| formula | symmetry | case | theory | remark | result | experiment |
|---|---|---|---|---|---|---|
| Ni3LaSrO7 | Cm, #8 | - | PBE+U | - | maximum atom-resolved spin moment 2.050 Bohr magnetons | - |
| Ru3HgC | Pm-3m | -1% uniaxial strain along [110] | rev-vdW-DF2 | doubtful | maximum atom-resolved spin moment 0.000 Bohr magnetons; energy relative to the unstrained structure 1.146 meV/atom; uniaxial stress (+ tensile, − compressive) -2.673 GPa | - |
| CrFeO3 | R32, #155 | - | PBE | - | maximum atom-resolved spin moment 3.655 Bohr magnetons | - |
| Cr4AlCuS8 | F-43m, #216 | +1.5% biaxial strain in (001), no Poisson relaxation | PBEsol | - | maximum atom-resolved spin moment 3.079 Bohr magnetons | unstrained Cr4AlCuS8 (F-43m): ordered moment 2.2 μB (for Cr, 2 K, powder neutron diffraction) |
| Fe3CrO6 | R3, #146 | +1% equibiaxial strain in (0001) | PBEsol | - | maximum atom-resolved spin moment 3.654 Bohr magnetons | - |
| Mo4GaSe8 | F-43m | +2.4% biaxial strain in the (110) plane, other dimensions held | PBEsol | - | maximum atom-resolved spin moment 0.164 Bohr magnetons; energy relative to the unstrained structure 10.63 meV/atom; mean in-plane stress (negative in compression) 4.024 GPa | - |
| Mn2K2O3 | P21/c, #14 | -1.5% equibiaxial strain in (100) | PBE | - | maximum atom-resolved spin moment 4.337 Bohr magnetons; energy relative to the unstrained structure 2.461 meV/atom; mean in-plane stress (negative in compression) -1.492 GPa | - |
| BaFe2Al2 | C2/c | - | PBE | - | maximum atom-resolved spin moment 1.960 Bohr magnetons | - |
| Cr4Li2O7 | C2/c, #15 | - | r²SCAN | - | maximum atom-resolved spin moment 2.830 Bohr magnetons | - |
| InV4O10 | C2/m, #12 | - | PBE+U | - | maximum atom-resolved spin moment 0.520 Bohr magnetons | - |
| Sn2Ni2Lu3 | Pbcm, #57 | - | PBE | - | maximum atom-resolved spin moment 0.000 Bohr magnetons | - |
| CsPtCoF6 | Imma | - | r²SCAN | - | maximum atom-resolved spin moment 2.770 Bohr magnetons | - |
| MnTiSr2O6 | P4/mmm, #123 | under uniaxial strain of +1% in the [100] direction | LAK | not the ground state | maximum atom-resolved spin moment 2.715 Bohr magnetons | - |
| Al4Ga4Mn4Sc | I4/mmm, #139 | - | PBE | - | maximum atom-resolved spin moment 1.970 Bohr magnetons | - |
| MnIn6Si2O9 | Fm-3m, #225 | - | PBE+U | - | maximum atom-resolved spin moment 3.790 Bohr magnetons | - |
| double perovskite ReCoSr2O6 | - | - | r²SCAN | not the ground state; doubtful | maximum atom-resolved spin moment 2.512 Bohr magnetons | - |
| Co3Mn4LaO12 | Im-3, #204 | - | r²SCAN | - | maximum atom-resolved spin moment 3.480 Bohr magnetons | - |
| nickel bromide (NiBr2) | - | two-dimensional crystal, at the lattice parameters of NiCl2 | TPSS | - | maximum atom-resolved spin moment 1.406 Bohr magnetons | - |
| VCrO2F4 | P31, #144 | - | PBE+U | - | maximum atom-resolved spin moment 2.180 Bohr magnetons | - |
| Hg2MnTe3 | Cm, #8 | applied [010]–[001] shear of +1.5% | optB86b-vdW+U | - | maximum atom-resolved spin moment 4.415 Bohr magnetons | - |
| MnCuO2F2 | P21/c, #14 | - | r²SCAN | - | maximum atom-resolved spin moment 3.020 Bohr magnetons | - |
| Ga4Mn4Y3 | Immm, #71 | - | PBE | - | maximum atom-resolved spin moment 3.130 Bohr magnetons | - |
| double perovskite MoNiBa2O6 | Fm-3m, #225 | - | AM05 | - | maximum atom-resolved spin moment 1.539 Bohr magnetons | ordered moment 2.04 μB (for Ni, by neutron diffraction, on a powder) |
| BiMn5Co2O12 | C2/m | - | r²SCAN | - | maximum atom-resolved spin moment 3.860 Bohr magnetons | - |